Compound, Symmetry, Case, Method, Remark, Result, observed
EuPdTl, #62, -, PBE+U, -, maximum spin magnetic moment on a single atom 6.750 μ_B, -
RbNi2O3, #2, -, r2SCAN, -, maximum spin magnetic moment on a single atom 1.070 μ_B, -
iron(II) oxide, #119, at a pressure of 6 GPa, HSEsol, -, maximum spin magnetic moment on a single atom 2.913 μ_B, "FeO (Fm-3m): ordered moment 4.03 μB (for Fe, for the composition Fe₀.₉₉O, at 8 K, by neutron diffraction, on a powder)"
V4GaS8, #216, uniaxial strain ε = +2.4% along [001], HSE06, -, maximum spin magnetic moment on a single atom 1.439 μ_B, "unstrained V4GaS8 (rhombohedral lacunar spinel, R3m): ordered moment 0.22 μB (for V, 1.5 K, powder neutron diffraction)"
V3Fe2Si3, Cmcm, -, PBE, -, maximum spin magnetic moment on a single atom 0.000 μ_B, -
FeIr, #166, (0001) plane strained biaxially by -3%, PBEsol, -, maximum spin magnetic moment on a single atom 2.377 μ_B; total energy per atom referenced to zero strain 53.21 meV atom⁻¹; average in-plane stress (σ_xx + σ_yy)/2 (tensile > 0) -23.87 GPa, -
SrMnSbF, P4/nmm, +1.5% uniaxial strain along [001], PBEsol, -, maximum spin magnetic moment on a single atom 3.512 μ_B; total energy per atom referenced to zero strain 0.481 meV atom⁻¹; uniaxial stress (tension positive) 0.561 GPa, -
MnGeO4, #65, -, PBE, not the ground state, maximum spin magnetic moment on a single atom 2.418 μ_B, -
ordered Ba0.5Sr0.5V2O4, #4, -, PBE+U, -, maximum spin magnetic moment on a single atom 1.920 μ_B, -
EuHfO2S, #123, -, PBEsol, -, maximum spin magnetic moment on a single atom 6.624 μ_B, -
MgCo2O3, #156, at a pressure of 16 GPa, PBEsol, -, maximum spin magnetic moment on a single atom 2.086 μ_B, -
BaV3O6, R3m, -, PBE+U, -, maximum spin magnetic moment on a single atom 1.730 μ_B, -
ordered CuSn0.5Si0.25Ge0.25O3, #146, -, PBE, -, maximum spin magnetic moment on a single atom 0.669 μ_B, -
manganese chloride, #225, -, LDA+U, not the ground state, maximum spin magnetic moment on a single atom 4.606 μ_B, -
Na2CoAlF7, #74, -, r2SCAN, -, maximum spin magnetic moment on a single atom 2.770 μ_B, "Na2CoAlF7 (phase not stated): ordered moment 1.9 μB (for Co, 1.6 K, neutron diffraction)"
CsK2V8O17, #8, -, PBE+U, -, maximum spin magnetic moment on a single atom 1.840 μ_B, -
Ca2NiMoO6, Fm-3m, -, PBEsol, -, maximum spin magnetic moment on a single atom 1.569 μ_B, -
BiMnS3, #12, -, r²SCAN+rVV10, -, maximum spin magnetic moment on a single atom 3.041 μ_B, -
EuRh2Si, #194, -, PBE+U, -, maximum spin magnetic moment on a single atom 6.710 μ_B, -
cubic spinel cadmium chromite, -, ferromagnetic (001) planes stacked antiferromagnetically, PBEsol, -, maximum spin magnetic moment on a single atom 2.740 μ_B; E − E(FM start) -12.88 meV per Cr atom, -
SnNiBr4, -, "sheet, on the lattice of CoNiBr4", PBE, -, maximum spin magnetic moment on a single atom 1.306 μ_B, -
Rb2Nb4V2O13, #12, -, r2SCAN, -, maximum spin magnetic moment on a single atom 2.390 μ_B, -
MgFeTi2O6, #1, -, r2SCAN, -, maximum spin magnetic moment on a single atom 3.630 μ_B, -
Na2FeO3, #36, (001) plane strained biaxially by -0.5%, PBE0, -, maximum spin magnetic moment on a single atom 3.279 μ_B, -
K6TiMnO7, Pc, -, r2SCAN, -, maximum spin magnetic moment on a single atom 2.690 μ_B, -
ordered FeTa0.5Nb0.5O4, #44, -, PBE+U, -, maximum spin magnetic moment on a single atom 4.300 μ_B, -
RbMnBi, #129, -, r2SCAN, -, maximum spin magnetic moment on a single atom 4.296 μ_B, "ordered moment 4.24 μB (for Mn, at 4.2 K, by neutron diffraction, on a powder)"
SrMn2As2, #164, ferromagnetic (11-20) planes stacked antiferromagnetically, LDA, -, maximum spin magnetic moment on a single atom 2.174 μ_B; E − E_FM (FM-initialized reference) 16.60 meV per Mn atom, "SrMn2As2 (trigonal CaAl2Si2-type, P-3m1): ordered moment 3.6 μB (for Mn, neutron diffraction)"
Lu3PtNi3Cd8, #225, -, PBE, -, maximum spin magnetic moment on a single atom 0.000 μ_B, -
CuGaF4, R-3m, -, PBE, -, maximum spin magnetic moment on a single atom 0.107 μ_B, -
zinc chromite, #227, (001) plane strained biaxially by -1.2%, r2SCAN, not the ground state, maximum spin magnetic moment on a single atom 2.442 μ_B; total energy per atom referenced to zero strain 2.552 meV atom⁻¹; average in-plane stress (σ_xx + σ_yy)/2 (tensile > 0) -3.312 GPa, -
manganese phosphorus trisulfide, #12, +2.4% biaxial (001) strain at constant perpendicular cell length, optB88-vdW, -, maximum spin magnetic moment on a single atom 4.293 μ_B; total energy per atom referenced to zero strain 9.689 meV atom⁻¹; average in-plane stress (σ_xx + σ_yy)/2 (tensile > 0) 3.002 GPa, "unstrained MnPS3 (monoclinic layered, antiferromagnetic, C2/m): ordered moment 4.43 μB (for Mn, neutron powder diffraction)"